DFT results

hexagonal LiFe6In3Sb3 (space group P-6m2) was studied in PBE, where its magnetic moment equals 1.0 μB per atom.

rhombohedral Ba2LaRuO6 (space group R-3) was studied in PBE, where its magnetic moment equals 0.3 μB per atom.

β-Mn2V2O7 (space group C2/m) was studied in r²SCAN, where its magnetic moment equals 0.9 μB per atom.

Within PBE, CdI2-type CoBr2 is found to have a magnetic moment of 1.0 μB per atom.

rhombohedral Cs4MnAs2Cl12 (space group R-3m) was studied in LDA, where its magnetic moment equals 0.3 μB per atom.

Within vdW-DF-cx, CdCl2-type CoCl2 is found to have a magnetic moment of 1.0 μB per atom.

Within PBEsol, tetragonal BaNbMnP2 (space group I-4m2) is found to have a magnetic moment of 0.4 μB per atom.

tetragonal SrRuO3 (space group I4/mcm) was studied in vdW-DF-C09, where its magnetic moment equals 0.3 μB per atom. In the lab, SrRuO3 (GdFeO3-type orthorhombic perovskite, Pnma) shows a saturation moment per atom of 0.32 μB (approximate).

trigonal Fe2Co5Pt3 (space group P3m1) was studied in PBE, where its magnetic moment equals 1.5 μB per atom.

Within AM05, tetragonal NiPd2Zn (space group P4/mmm) (lattice parameters set to NiCu2Zn values) is found to have a magnetic moment of 0.1 μB per atom.

infinite-layer CaFeO2 (space group P4/mmm) (lattice parameters set to CaCuO2 values) was studied in RPBE, where its magnetic moment equals 0.8 μB per atom.

Within SCAN, CoPd (space group Pmm2) (spins alternating (010) planes) is found to have a magnetic moment of 0.0 μB per atom. When CoPd (phase not stated) is measured, the saturation moment per atom is 1.16 μB.

Within LDA, tetragonal MnGaGe (space group P4/nmm) ((100) plane strained biaxially by -0.5%) is found to have a magnetic moment of 0.7 μB per atom. Experiment gives unstrained MnGaGe (Cu2Sb type, P4/nmm) a saturation moment per atom of 0.553 μB.

Within LDA (VWN), KVH3 (space group Pm-3m) is found to have a magnetic moment of 0.0 μB per atom.

L12 PtNi3 (space group Pm-3m) was studied in LDA, where its magnetic moment equals 0.5 μB per atom. Measurements on it find a saturation moment per atom of 0.38 μB (Cu3Au type (L1_2), ordered, annealed, ordered; extrapolated to 0 K).

Within WC, rhombohedral Bi2AlFeO6 (space group R3) (under uniaxial strain of +3% in the [0001] direction, other dimensions fixed) (remark: not the ground state) is found to have a magnetic moment of 0.5 μB per atom.

Within PBE, orthorhombic VWO5 (space group Pmm2) is found to have a magnetic moment of 0.1 μB per atom.

cubic Rb4CrS4 (space group P-43m) was studied in LDA, where its magnetic moment equals 0.2 μB per atom.

Y2Fe5Co12 (space group R-3m) was studied in PBE, where its magnetic moment equals 1.5 μB per atom.

Within mBJ, cubic double perovskite Sr2NiWO6 is found to have a magnetic moment of 0.2 μB per atom.

Within PBEsol, K3MoI6 (space group Fm-3m) is found to have a magnetic moment of 0.3 μB per atom.

Within LDA, trigonal Cr5Te8 (space group P-3m1) (pressure: 0.5 GPa) is found to have a magnetic moment of 1.1 μB per atom. Experiment gives CrTe1.6 (alloy, C2/m) at ambient pressure a saturation moment per atom of 0.9231 μB (saturation magnetization).

tetragonal Ca2RuSnO6 (space group P4/mmm) was studied in PBE, where its magnetic moment equals 0.2 μB per atom.

Within PBEsol, Ag2MnN2 (space group P-3m1) is found to have a magnetic moment of 0.5 μB per atom.

trigonal RuRhCo2 (space group P3m1) ((0001) plane strained biaxially by -0.75%) was studied in PBEsol, where its magnetic moment equals 0.7 μB per atom.

tetragonal MnCuCd2 (space group P4/mmm) was studied in PBE, where its magnetic moment equals 0.9 μB per atom.

Within r²SCAN, Pb3CrO4F (space group I4/mcm) is found to have a magnetic moment of 0.0 μB per atom.

hexagonal MnTe (space group P6_3/mmc) (uniaxial [11-20] strain of +1%) was studied in LDA (remark: not the ground state), where its magnetic moment equals 1.7 μB per atom.

tetragonal Sr3ZrRuO7 (space group I4mm) was studied in PBEsol, where its magnetic moment equals 0.2 μB per atom.

monoclinic TiMn5O8 (space group C2/m) was studied in PBE+U, where its magnetic moment equals 0.4 μB per atom.

Within PBE+U, monoclinic Ag2MnSn2F14 (space group C2/m) is found to have a magnetic moment of 0.3 μB per atom.

Within r²SCAN, cubic Co4N (space group Pm-3m) is found to have a magnetic moment of 1.3 μB per atom.